| Crystal | Symmetry | Case | Method | Remark | Result | measured |
|---|---|---|---|---|---|---|
| trigonal Te | P3121 | - | LDA | - | V/N 31.1 Å³ per atom | volume 33.94 Å³/atom (diffraction) |
| Hf3Zr2C4N | R3m | - | GGA-PBE | - | calculated band gap 0.00 eV | - |
| Cr3Co3Ir2 | P-6m2 | - | SevenNet-l3i5 (machine-learned potential) | - | formation enthalpy -0.07 eV per atom | - |
| AlAsO4 | I-4 | - | MACE-MPA-0 (machine-learned potential) | without LO-TO splitting | maximum zone-center phonon frequency (no LO-TO splitting) 928 cm^-1 | - |
| TaSiC2 | P3m1 | ε_biax = -0.5% in the (0001) plane | GGA-PBE | - | density of states N(E) averaged over approximately EF ± 0.2 eV 0.218 states/eV per atom | - |
| TiMo2NiSi4 | Pm | -3% uniaxial deformation along [100] | r²SCAN+rVV10 | - | density of states N(E) averaged over approximately EF ± 0.2 eV 0.432 states/eV per atom | - |
| Sb2Se2Te | - | sheet, +0.8% biaxial strain in its plane | PBE+D3(BJ) | - | electron band mass 0.12 mₑ | - |
| Hf2TiTaSi4 | Pmm2 | - | r²SCAN | - | formation enthalpy -0.39 eV per atom | - |
| B4N3P | Pmm2 | - | PET-MAD-S 1.6 (machine-learned potential) | - | K0 280 GPa | - |
| SnSiO4 | Cmmm | - | GGA-PBEsol | - | directionally averaged hole effective mass (harmonic mean) 1.350 mₑ | - |
| SnSe2 | Fd-3m | - | PBEsol+SOC | doubtful: it includes the strain energy of another functional's geometry | formation enthalpy -0.35 eV per atom | SnSe2 (P-3m1): formation enthalpy -120 kJ/mol, or -0.43 eV/atom (298 K, thermochemical tables) |
| Al4AsSb3 | Amm2 | - | r²SCAN | - | calculated smallest valence-to-conduction band gap at the same k-point 0.846 eV | - |
| Fe2CoNiB2 | Pma2 | ε_biax = +0.5% in the (001) plane | PET-OMat-S (machine-learned potential) | - | V/N 8.9 Å³ per atom | - |
| beta-NiAl | - | - | GGA-PBE | - | second-order elastic constant C44 117.6 GPa; Drude ħω_p (rms average over x, y and z) 7.127 eV; mean ρ0 × λ over crystal directions 7.389 10⁻¹⁶ Ω m²; VRH Poisson's ratio 0.304; polycrystalline longitudinal sound velocity 6.599 km/s; transverse elastic wave velocity in the polycrystal 3.503 km/s | C44 112 GPa (B2, single crystal, 298 K), Poisson's ratio 0.318 (ultrasonic pulse-echo) |
| Sn2S2SeTe | P3m1 | ε_biax = +1% in the (0001) plane | PBE+D3(BJ) | - | V/N 25.3 Å³ per atom | - |
| MgSiAs2 | Pna21 | - | PET-OMAD-S (machine-learned potential) | - | V/N 23.5 Å³ per atom | - |
| MnAs | Pnma | - | SevenNet-l3i5 (machine-learned potential) | - | V/N 14.4 Å³ per atom | - |
| cubic SrSnO3 | - | - | PW91 | without LO-TO splitting | maximum zone-center phonon frequency (no LO-TO splitting) 659 cm^-1 | - |
| CdZn2O3 | I-4m2 | - | GGA-PBEsol | doubtful: the gap is so narrow that the bands may be crossed or inverted | calculated smallest valence-to-conduction band gap at the same k-point 0.071 eV | - |
| YLuO3 | R32 | - | MACE-MPA-0+D3(BJ) (machine-learned potential) | - | K0 149 GPa | - |
| Tl6VNbO8 | Amm2 | - | GGA-PBE | - | calculated band gap 1.95 eV | - |
| Hf2TiSe6 | - | 2D sheet, uniaxially strained in-plane by -2%, normal to a shortest lattice vector | GGA-PBE | doubtful | density of states N(E) averaged over approximately EF ± 0.2 eV 0.143 states/eV per atom | - |
| BiNbO4 | P-4m2 | - | WC | doubtful | electron band mass 0.63 mₑ | - |
| GeSe | - | sheet, +2.4% uniaxial strain along a shortest lattice vector | GGA-PBEsol | - | CBM depth below vacuum 3.60 eV | - |
| BaTiO3 | Pm | - | GW (G0W0 from PBE) | - | calculated band gap 3.31 eV | BaTiO3 (tetragonal, P4mm): band gap 3.3 eV |
| Ac | Fm-3m | - | CHGNet 0.3.0 (machine-learned potential) | - | V/N 45.4 Å³ per atom | - |
| HfZr2N3 | P-3m1 | ε_biax = -2% in the (0001) plane | GGA-PBEsol | - | density of states N(E) averaged over approximately EF ± 0.2 eV 0.293 states/eV per atom; strain energy per atom 14.52 meV per atom; half-trace of the in-plane stress tensor (compression negative) -10.20 GPa | - |
| WTiMo2Te8 | Cm | - | rev-vdW-DF2 | - | V/N 25.5 Å³ per atom | - |
| Si2CGe | Pm | at 4.5 GPa | PW91 | - | density of states N(E) averaged over approximately EF ± 0.2 eV 0.066 states/eV per atom | - |
| Fe2OSe | I-4m2 | - | GGA-PBE | not the ground state | density of states N(E) averaged over approximately EF ± 0.2 eV 0.858 states/eV per atom; average vF 1.353 10⁵ m/s; DOS spin polarization near EF -68.48 %; maximum local spin moment 2.726 μB | - |
| Sn2S3O12 | R-3 | ε_biax = -3% in the (0001) plane | LDA | doubtful | electron band mass 2.62 mₑ | - |
| Si3ZrO8 | Cmmm | - | r²SCAN | - | density 4.198 g/cm^3; average nearest-neighbor distance ⟨dNN⟩ 1.755 angstrom; lattice parameter a 5.521 angstrom; b 9.907 angstrom; cell parameter along the c axis 4.389 angstrom; mean distance between the silicon site and the 8 closest atoms 2.156 angstrom | - |